Simulation summary

Within MACE-MPA-0 (machine-learned potential), Ba₃NP (Pm3̄m, no. 221) (using the Sr₃NP cell parameters) (remark: without LO-TO splitting) is found to have a highest zone-center phonon of 225 cm⁻¹.
In₃GaAlP₅ (R3m, no. 160) was studied in PBEsol, where its volume equals 23.3 Å³ per atom.
Ag₅CuSn₂ (Pm, no. 6) ((001) in-plane biaxial strain of +3%) was studied in PBE, where its lattice constant a equals 5.288 Å, its lattice constant b equals 4.939 Å, its lattice constant c equals 5.841 Å, its density equals 9.148 g/cm³, its mean distance to the nearest neighbour equals 2.889 Å and its shortest distance from Ag to its first shell of neighbours equals 2.871 Å.
Experiment gives CuO (monoclinic (tenorite), C2/c) a highest zone-centre phonon of 625 cm⁻¹ (powder, 300 K, Raman spectroscopy). Within AM05+U, CuO (P4₂/mmc, no. 131) (remark: without LO-TO splitting) is found to have a highest zone-center phonon of 520 cm⁻¹.
Ba₂LaVO₆ (I4/m, no. 87) was studied in PET-OMat-S (machine-learned potential), where its lowest optical phonon at the zone centre (negative if imaginary) equals 35.63 cm⁻¹.
Within PBE, GaAlAs2 (P3m1) (remark: doubtful) is found to have a static dielectric constant of 14.6.
Within SevenNet-l3i5 (machine-learned potential), eta-Fe₂C ((100) in-plane biaxial strain of -1.5%) is found to have an energy relative to the unstrained cell of 2.569 meV/atom and a mean in-plane stress, positive in tension of -2.950 GPa.
Within AM05, Tl2Na3Ag3Se4 (Cm) is found to have a volume of 26.6 Å³ per atom.
Within PBEsol, a freestanding sheet of MoSeTe is found to have a lattice constant a of 3.380 Å, a mean distance to the nearest neighbour of 2.586 Å, a height between the outermost atoms of 3.474 Å, a shortest distance from Se to its first shell of neighbours of 2.531 Å and a longest distance from Se to its first shell of neighbours of 2.531 Å.
Within PBE, CrSn₂ (P6₄22, no. 181) (remark: not the ground state) is found to have a density of states at the Fermi level of 0.826 states/eV per atom and a largest spin moment on one atom of 3.334 μB.
Within PBEsol, Mn₂Ni₄CdSi (R3̄m, no. 166) is found to have a density of 8.342 g/cm³, a mean distance to the nearest neighbour of 2.383 Å, a lattice constant a of 4.062 Å, a lattice constant c of 20.28 Å and a mean distance from the Cd site to its 14 nearest neighbours of 2.728 Å.
inverse perovskite Sr₃PbO was studied in PBEsol, where its longitudinal speed of sound in a polycrystal equals 4.004 km/s, its transverse speed of sound in a polycrystal equals 2.493 km/s and its elastic Debye temperature equals 272.9 K.
Within PBEsol, HfZr₃O₈ (P4̄m2, no. 115) ((110)-plane biaxial strain: +1.6%, cell clamped out of plane) is found to have a mean distance to the nearest neighbour of 2.073 Å, a shortest distance from Zr to its first shell of neighbours of 2.075 Å and a longest distance from Zr to its first shell of neighbours of 2.076 Å.
SnGeSiN₄ (Cm, no. 8) was studied in PBEsol, where its lowest optical phonon at the zone centre (negative if imaginary) equals 99.86 cm⁻¹.
Within PBE+D3, 3C-SiC (F4̄3m, no. 216) ((001) in-plane biaxial strain of -3%) is found to have a lowest optical phonon at the zone centre (negative if imaginary) of 814.1 cm⁻¹.
Nb₂S₅ (P2/m, no. 10) was studied in PBE, where its shortest distance from Nb to another atom equals 2.317 Å.
Si₅Ge₃Sn₂ (R3m, no. 160) ((0001) in-plane biaxial strain of +0.75%) was studied in PBEsol, where its density of states within about 0.2 eV of the Fermi level equals 0.051 states/eV per atom.
NaGaSeTe (P4mm, no. 99) was studied in r2SCAN, where its formation energy equals -0.39 eV per atom.
Within r2SCAN, HfZrN₂ (P6̄m2, no. 187) (remark: doubtful) is found to have a mean Fermi velocity of 4.800 10⁵ m/s.
Ba3PbO (Pm-3m) (on the lattice of Sr3PbO) was studied in PBEsol, where its bulk modulus equals 84 GPa.
In the lab, Hf3Ni2Si3 (Cmcm) shows a volume of 15.35 Å³/atom (diffraction). Hf₃Ni₂Si₃ (Cmcm, no. 63) was studied in PBEsol, where its volume equals 14.9 Å³ per atom.
Within LDA, L12 Pd₃Au is found to have a lowest optical phonon at the zone centre (negative if imaginary) of 138.0 cm⁻¹.
In the lab, FeB (Pnma) shows a saturation moment per atom of 0.56 μB (FeB type, bulk magnetic measurements). Within PBE, beta-FeB is found to have a magnetic moment of 0.58 μB per atom.
Within PBE+D3(BJ), TiSn₃S₅Se₃ (P3m1, no. 156) is found to have a formation energy of -0.66 eV per atom.